Computed values

As measured, LiZnN (F-43m) has a volume of 9.67 Å³/atom (diffraction). PBE predicts that LiZnN (space group F-43m) has an atomic volume of 10.0 Å³ per atom.
PBEsol gives As3 Ga2 In1 (space group Cm) an atomic volume of 24.4 Å³ per atom.